Computed values

[r²SCAN+rVV10] Rb2Zn6O7 [Pnnm]: E_form = -1.62 eV/atom
[r²SCAN] CdSnSe2 [R-3m]: E_form = -0.52 eV/atom
[r²SCAN] AgAsOTh [I4/mmm, no. 139]: E_form = -1.94 eV/atom
[r²SCAN+rVV10] TlSnNb₂S₄ (thallium tin niobium sulfide) [Pmm2, no. 25]: E_form = -1.01 eV/atom
[r²SCAN+rVV10] Sr₂BiAlO₆ (strontium bismuth aluminum oxide) [P2₁/c, no. 14]: E_form = -2.56 eV/atom
[GGA-PBEsol] Ti7S8 [Amm2]: E_form = -1.53 eV/atom
[r²SCAN+rVV10] GeSSe [I2₁2₁2₁, no. 24]: E_form = -0.35 eV/atom
[r²SCAN+U] LiFePO4 [Pnma]: E_form = -2.36 eV/atom [experiment: formation enthalpy = -1616 kJ/mol (high-temperature drop calorimetry)]
[r²SCAN] Ac₃AlN (actinium aluminum nitride) [Pm3̄m, no. 221]: E_form = -0.69 eV/atom
[r²SCAN+rVV10] Hg₁₇Te₂ (mercury telluride) [Pm, no. 6]: E_form = 0.00 eV/atom
[r²SCAN+rVV10] PbLu4Bi7Te18 [P-3m1]: E_form = -0.67 eV/atom
[r²SCAN+rVV10] AgBi₅Se₈ (silver bismuth selenide) [F4̄3m, no. 216]: E_form = -0.34 eV/atom
[r²SCAN] Ca₂PbO₄ (dicalcium lead tetraoxide) [Pbam, no. 55]: E_form = -2.36 eV/atom
[r²SCAN] Ta₈Pt₂C₇ (tantalum platinum carbide) [P3̄m1, no. 164]: E_form = -0.65 eV/atom
[r²SCAN] NaNbO₃ (sodium metaniobate) [Cc, no. 9]: E_form = -2.69 eV/atom [experiment: NaNbO3 (rhombic, Pbcm): formation enthalpy = -1325 kJ/mol, or -2.747 eV/atom (298 K)]
[r²SCAN+U] Li3Mg5Ti14Si2O32 [P1]: E_form = -3.05 eV/atom
[r²SCAN] SSe₃Ti₂ [R3̄m, no. 166]: E_form = -1.33 eV/atom
[r²SCAN+rVV10] BeSO₄ (anhydrous beryllium sulfate) [R32, no. 155]: E_form = -1.96 eV/atom [experiment: BeSO4 (α, I-4): formation enthalpy = -288.05 kcal/mol (298 K)]
[r²SCANh] Cd7InP16 [P1], no spin: E_form = -0.18 eV/atom
[r²SCAN] B₃N₃Sb₄ [P321, no. 150]: E_form = -0.80 eV/atom
[r²SCAN] Fe6CoGe [P4/mmm]: E_form = -0.07 eV/atom
[GGA-PBEsol] Li-Rh-Al compound LiRhAl₂ [Cmme, no. 67]: E_form = -0.64 eV/atom
[r²SCAN] Sc₂MgC (scandium magnesium carbide) [P3m1, no. 156]: E_form = -0.39 eV/atom
[r²SCAN] CsLi2Pt6In9 [P4/nmm]: E_form = -0.51 eV/atom
[r²SCAN+rVV10] MgZnS₂ (magnesium zinc sulfide) [I4̄2d, no. 122]: E_form = -1.29 eV/atom
[r²SCAN] Pd₆Sn₂Si (palladium tin silicide) [P6̄2m, no. 189]: E_form = -0.62 eV/atom
[r²SCAN+rVV10] Hg₂CdZnSe₄ (mercury cadmium zinc selenide) [I4̄, no. 82]: E_form = -0.50 eV/atom
[GGA-PBEsol] Cu₃S₂ (copper sulfide) [R3̄m, no. 166]: E_form = -0.15 eV/atom
[r²SCAN] Mg13Cu15Be5 [P3m1]: E_form = -0.10 eV/atom
[r²SCAN] Ta-Ru-Au compound Ta₂RuAu [Pmma, no. 51]: E_form = -0.17 eV/atom
[r²SCAN+U+rVV10] Ni₄Re₂O₁₁ (nickel rhenium oxide) [P321, no. 150]: E_form = -1.43 eV/atom
[r²SCAN+rVV10] In8Al8SbAs15 [P2221]: E_form = -0.46 eV/atom